Computed values

Compound  Symmetry  Case  Theory  Remark  Result  lab value
C24H16  P2_1, No. 4  -  HSE06+D3(BJ)  doubtful  harmonic average of the effective mass of holes over crystal directions 3.366 m₀  -
Cs2GeF6  Fm-3m, No. 225  -  DFT (PBEsol)  -  formation energy -2.81 eV atom⁻¹  -
MnGe  P6/mmm, No. 191  -  PET-OMat-S (machine-learned potential)  -  modulus of rigidity (Hill average) 91.02 GPa; Young's modulus (Voigt–Reuss–Hill average) 220.7 GPa; C11 263.9 GPa; C12 82.52 GPa; C13 47.46 GPa; C33 269.4 GPa  -
WV2HfO10  P4, No. 75  under 2.5 GPa  PET-MAD-S 1.6 (machine-learned potential)  -  atomic volume 12.7 Å3/atom  -
Y2Sc2BiS3  Cmmm  -  vdW-DF-cx  -  near-Fermi-level density of states (DOS, window half-width ≈ 0.2 eV) 0.434 states/eV per atom  -
TiW2ZrC4  C2/m, No. 12  biaxial ε_∥ = +1.6%, (001) plane  DFT (PBEsol)  -  near-Fermi-level density of states (DOS, window half-width ≈ 0.2 eV) 0.333 states/eV per atom; ΔE vs. the undeformed cell 10.29 meV atom⁻¹; average in-plane normal stress (+ tensile, − compressive) 9.331 GPa  -
In6ScMg  P4/mmm, No. 123  -  HSE06 hybrid DFT  -  calculated electronic band gap 0.00 eV  -
RuTiZrPb3O9  Amm2, No. 38  -  DFT (PBEsol)  -  total magnetic moment per atom 0.12 μ_B/atom  -
Be2Zn2S3Se  P3m1  -  DFT (PBEsol)  -  lowest Γ-point phonon frequency excluding acoustic modes (imaginary reported as negative) 53.96 cm^-1; one-third of the trace of the high-frequency dielectric tensor 6.015; n_∞ (orientational average) 2.453; refractive index difference n_e − n_o 0.043  -
Ga4V8BC3  R3m, No. 160  biaxial ε_∥ = -0.8%, (0001) plane  r2SCAN meta-GGA  -  unit cell dimension a 5.776 angstrom; lattice parameter c 19.57 angstrom; crystallographic density D_x 6.463 g/cc; average nearest-neighbor distance ⟨d_NN⟩ 2.182 angstrom; d_min(Ga–first shell) 2.684 angstrom; largest Ga–ligand distance in the first coordination shell 3.249 angstrom  -
Zr2SnSrO6  R3, No. 146  -  MACE-MPA-0 (machine-learned potential)  -  lowest Γ-point phonon frequency excluding acoustic modes (imaginary reported as negative) 106.3 cm^-1  -
Ca2NbO4  I4/mmm  -  HSE06 hybrid DFT  -  near-Fermi-level density of states (DOS, window half-width ≈ 0.2 eV) 0.303 states/eV per atom  -
Li2TeBr6  R-3, No. 148  -  rev-vdW-DF2  -  B_0 16 GPa  -
TiS2  P6_3/mmc, No. 194  -  r2SCAN+D3(BJ)  -  B_0 46 GPa  TiS2 (P-3m1): bulk modulus 45.9 GPa
Zn2Be2NaP3  R-3m, No. 166  R-3m chemical order, 100% hetero-pairs  r2SCAN meta-GGA  -  harmonic average of the effective mass of holes over crystal directions 0.331 m₀; median optical transition energy 4.692 eV; E − E(R-3m order, 67% unlike pairs) -21.08 meV atom⁻¹  -
calcite-type InBO3  R-3c, No. 167  +1% [1-100] uniaxial strain  r2SCAN meta-GGA  doubtful  harmonic average of the effective mass of holes over crystal directions 1.541 m₀  -
Cs2InH4F  P4/mmm  -  DFT (PBEsol)  -  atomic volume 21.9 Å3/atom  -
L10 PtCo  P4/mmm, No. 123  biaxial ε_∥ = -0.75%, (001) plane  OFR2  -  total magnetic moment per atom 1.11 μ_B/atom  unstrained PtCo (P4/mmm): net moment 1.2 μB/atom
Pd2PtCo  Pmm2, No. 25  -  r2SCAN meta-GGA  -  near-Fermi-level density of states (DOS, window half-width ≈ 0.2 eV) 0.825 states/eV per atom; mean Fermi speed 3.917 10⁵ m/s; spin polarization ratio near the Fermi energy -47.36 %; modulus of rigidity (Hill average) 65.00 GPa; Young's modulus (Voigt–Reuss–Hill average) 175.9 GPa; largest on-site spin moment 2.287 μB  -
Co3PdPtNi3  Fmmm  -  PBEsol+DMFT  -  calculated electronic band gap 0.00 eV  -
C7H5N3S6  P-1, No. 2  -  HSE06+D3  -  calculated electronic band gap 1.28 eV  -
V6PdPtSi4  Pm, No. 6  -  HSE06 hybrid DFT  -  calculated electronic band gap 0.00 eV  -
Al3Ni2Pt  P4/mmm, No. 123  -  r2SCAN meta-GGA  -  atomic volume 12.6 Å3/atom  -
ZnSc2LuN  P4/mmm, No. 123  -  mBEEF  -  formation energy -0.99 eV atom⁻¹  -